HSE06 run on orthorhombic Cd₃HgTe₄ (cadmium mercury telluride) [No. 38], Hg-site In (In_Hg), 1-in-4 replacement finished: calculated largest E_g near the Fermi energy = 0.813 eV, calculated HOMO-LUMO gap = 0.000 eV; vs experimental value: Cd0.75Hg0.25Te (alloy, F-43m): optical gap = 1.03 eV (film, electrodeposited, annealed at 300 C, optical absorption)
LDA run on RbCaH6N3 [C2/c], neutral N vacancy (4-fold site), 44-atom cell finished: calculated largest E_g near the Fermi energy = 2.190 eV, calculated HOMO-LUMO gap = 0.000 eV
DD-r2SCANH+SOC run on Cu2HfSSe2 [P-1] finished: calculated largest E_g near the Fermi energy = 1.316 eV, calculated HOMO-LUMO gap = 1.316 eV
r²SCAN run on tetragonal In₂Ga₃As₄Sb [No. 119], neutral interstitial Li (Liᵢ), 30-site supercell finished: calculated largest E_g near the Fermi energy = 0.256 eV, calculated HOMO-LUMO gap = 0.000 eV
MVS run on monoclinic Mg₂Zn₂Se₃Te [No. 8], neutral Zn-site vacancy (V_Zn) (next to 4 Se), 32-site supercell finished: calculated largest E_g near the Fermi energy = 3.216 eV, calculated HOMO-LUMO gap = 0.000 eV
EV93 run on CaAl2O4 [P21/m], Ag substituting for Ca, 1 in 4 finished: calculated largest E_g near the Fermi energy = 3.863 eV, calculated HOMO-LUMO gap = 0.531 eV
HSE06 run on scheelite-type CaMoO4 [I41/a], Ti substituting for Ca, 1 in 4 finished: calculated largest E_g near the Fermi energy = 2.077 eV, calculated HOMO-LUMO gap = 0.000 eV, net spin magnetisation per cell = 2 Bohr magnetons, max. atomic spin moment m_s = 1.138 Bohr magnetons; vs experimental value: undoped CaMoO4 (I41/a): band gap = 3.87 eV (powder, optical band gap)
MVS run on tetragonal In₄AlP₄As [No. 119], Al-site Zn (Zn_Al), 1-in-5 replacement finished: calculated largest E_g near the Fermi energy = 2.034 eV, calculated HOMO-LUMO gap = 0.000 eV
HISS run on M-type lutetium orthotantalate [No. 15], Lu-site Re (Re_Lu), 1-in-4 replacement finished: calculated largest E_g near the Fermi energy = 2.570 eV, calculated HOMO-LUMO gap = 2.288 eV, net spin magnetisation per cell = 2 Bohr magnetons, max. atomic spin moment m_s = 1.244 Bohr magnetons
LDA run on AlBN2 [C222], C substituting for N (next to 4 B), under +3% of biaxial strain in the (110) plane ({100} on the underlying cubic axes), 1 in 16 finished: calculated largest E_g near the Fermi energy = 1.792 eV, calculated HOMO-LUMO gap = 0.046 eV
HSE06 run on MnPd2O6 [P-31m], neutral O vacancy, 27-atom cell finished: calculated largest E_g near the Fermi energy = 1.122 eV, calculated HOMO-LUMO gap = 1.122 eV, net spin magnetisation per cell = 9 Bohr magnetons, max. atomic spin moment m_s = 2.854 Bohr magnetons
GW (G0W0 from r2SCAN) run on rock-salt strontium monoxide [No. 225], Sr-site Pb (Pb_Sr), 1-in-16 replacement finished: calculated largest E_g near the Fermi energy = 4.195 eV, calculated HOMO-LUMO gap = 4.195 eV; vs experimental value: undoped SrO (Fm-3m): band gap = 5.77 eV
r2SCAN0 run on cinnabar-phase cadmium(II) telluride finished: calculated largest E_g near the Fermi energy = 1.756 eV, calculated HOMO-LUMO gap = 1.756 eV; vs experimental value: CdTe (F-43m): band gap = 1.51 eV (single crystal, 300 K, optical absorption)
RS-DDH run on orthorhombic Cd₂ZnSSe₂ [No. 36], Zn-site Cu (Cu_Zn), 1-in-6 replacement finished: calculated largest E_g near the Fermi energy = 0.995 eV, calculated HOMO-LUMO gap = 0.731 eV, net spin magnetisation per cell = 1 Bohr magnetons, max. atomic spin moment m_s = 0.426 Bohr magnetons
r2SCAN+rVV10 run on rhombohedral Mg₂Y₃CrS₈ (magnesium yttrium chromium sulfide) [No. 166] finished: calculated largest E_g near the Fermi energy = 1.439 eV, calculated HOMO-LUMO gap = 1.439 eV
LDA run on tetragonal HfSnO₄ (hafnium tin oxide) [No. 119], neutral Sn-site vacancy (V_Sn), 30-site supercell finished: calculated largest E_g near the Fermi energy = 2.639 eV, calculated HOMO-LUMO gap = 0.084 eV
HSE06 run on monoclinic tin oxalate [No. 15], C-site P (P_C), 1-in-12 replacement (remark: doubtful) finished: calculated largest E_g near the Fermi energy = 1.586 eV
HSE06 run on Nb2Co2GaBi [I-42d], neutral Bi-on-Ga antisite, 24-atom cell finished: calculated largest E_g near the Fermi energy = 1.152 eV, calculated HOMO-LUMO gap = 0.000 eV
r²SCAN run on 3R-copper(I) aluminate, Al-site Zn (Zn_Al), 1-in-7 replacement finished: calculated largest E_g near the Fermi energy = 2.131 eV, calculated HOMO-LUMO gap = 0.000 eV
DD-r2SCANH run on orthorhombic InGaAl₂P₄ (indium gallium aluminum phosphide) [No. 25] finished: calculated largest E_g near the Fermi energy = 2.405 eV, calculated HOMO-LUMO gap = 2.405 eV
r²SCAN run on monoclinic In₄TeS₃ [No. 6], Te-site Bi (Bi_Te), 1-in-4 replacement finished: calculated largest E_g near the Fermi energy = 0.656 eV, calculated HOMO-LUMO gap = 0.000 eV
revM11 run on monoclinic CsTe₄ (cesium telluride) [No. 14], neutral Te self-interstitial (Teᵢ), 40-site supercell finished: calculated largest E_g near the Fermi energy = 5.034 eV, calculated HOMO-LUMO gap = 5.034 eV
DSH run on Cd4Se3Te [P3m1], Bi substituting for Se (site 1 of 6), 1 in 18 (remark: doubtful: a hybrid seldom loses a moment, so this one has probably kept a false state from its start) finished: calculated largest E_g near the Fermi energy = 0.788 eV, calculated HOMO-LUMO gap = 0.000 eV, net spin magnetisation per cell = 0.000 Bohr magnetons, max. atomic spin moment m_s = 0.000 Bohr magnetons
HSE06 run on cubic Rb₂VMnF₆ (rubidium vanadium manganese fluoride) [No. 225], neutral F-site vacancy (v_F), 30-site supercell finished: calculated largest E_g near the Fermi energy = 1.900 eV, calculated HOMO-LUMO gap = 1.900 eV, net spin magnetisation per cell = 5 Bohr magnetons, max. atomic spin moment m_s = 4.639 Bohr magnetons
r2SCAN+D4 run on monoclinic GaAl₂N₃ (gallium aluminum nitride) [No. 12], neutral N-site vacancy (V_N) (site 1 of 4), 48-site supercell finished: calculated largest E_g near the Fermi energy = 2.357 eV, calculated HOMO-LUMO gap = 0.199 eV; vs experimental value: GaAl2N3 (alloy, P63mc): band gap = 4.87 eV (film, optical transmittance and reflectance)
r2SCAN+rVV10+SOC run on monoclinic CuSi₂P₃ [No. 9], P-site S (S_P) (site 3 of 3), 1-in-18 replacement finished: calculated largest E_g near the Fermi energy = 0.471 eV, calculated HOMO-LUMO gap = 0.000 eV
HSE06 run on tetragonal LaYCu₂O₂Te₂ [No. 99], Te-site Sb (Sb_Te) (site 2 of 2), 1-in-8 replacement finished: calculated largest E_g near the Fermi energy = 1.613 eV, calculated HOMO-LUMO gap = 0.000 eV
HSE06 run on orthorhombic GeSiN₂O [No. 25] finished: calculated largest E_g near the Fermi energy = 5.339 eV, calculated HOMO-LUMO gap = 5.339 eV
r²SCAN run on Ga3N2P [I-4m2], neutral P vacancy, 30-atom cell finished: calculated largest E_g near the Fermi energy = 1.143 eV, calculated HOMO-LUMO gap = 0.000 eV
PBE0 run on rhombohedral lanthanum aluminum oxide [No. 167] finished: calculated largest E_g near the Fermi energy = 6.266 eV, calculated HOMO-LUMO gap = 6.266 eV; vs experimental value: band gap = 5.6 eV (perovskite)
B3PW91 run on InAl3B2P6 [P3m1] finished: calculated largest E_g near the Fermi energy = 0.777 eV, calculated HOMO-LUMO gap = 0.777 eV
PBEsol run on HfZr3O8 [I-42m], neutral Hf vacancy, 48-atom cell finished: calculated largest E_g near the Fermi energy = 3.466 eV, calculated HOMO-LUMO gap = 0.147 eV